Simulation summary

| Formula | Space group | Theory | Result | experiment |
|---|---|---|---|---|
| Ta6RhSn | Pm-3 | r²SCAN | unscreened plasma energy of free electrons 3.15 eV; lowest plasmon 20.31 eV; plasmonic quality −ε1/ε2 at 633 nm 0.27; sunlight absorbed by an opaque piece 36 %; daylight through a 10 nm film 15 %; mean interband ε2 from 800 to 2500 nm 47 | - |
| hcp Al | - | r²SCAN | unscreened plasma energy of free electrons 12.74 eV; least unscreened plasma energy over polarisations 12.42 eV; lowest plasmon 16.06 eV; plasmonic quality −ε1/ε2 at 633 nm 3.4; sunlight absorbed by an opaque piece 7 %; daylight through a 10 nm film 8 % | Al (Fm-3m): plasma energy = 12.5 eV (Drude fit to optical data) |
| Ag5Br8Na | I-4, No. 82 | r2SCAN+rVV10 | unscreened plasma energy of free electrons 1.70 eV; least unscreened plasma energy over polarisations 1.18 eV; lowest plasmon 1.52 eV; width of clear window above plasmon 0.00 eV; sunlight absorbed by an opaque piece 77 %; daylight through a 10 nm film 91 % | - |
| Al2GeSc | P4/mmm, No. 123 | r²SCAN | unscreened plasma energy of free electrons 6.44 eV; least unscreened plasma energy over polarisations 6.27 eV; lowest plasmon 16.05 eV; plasmonic quality −ε1/ε2 at 633 nm 0.40; sunlight absorbed by an opaque piece 29 %; daylight through a 10 nm film 17 % | - |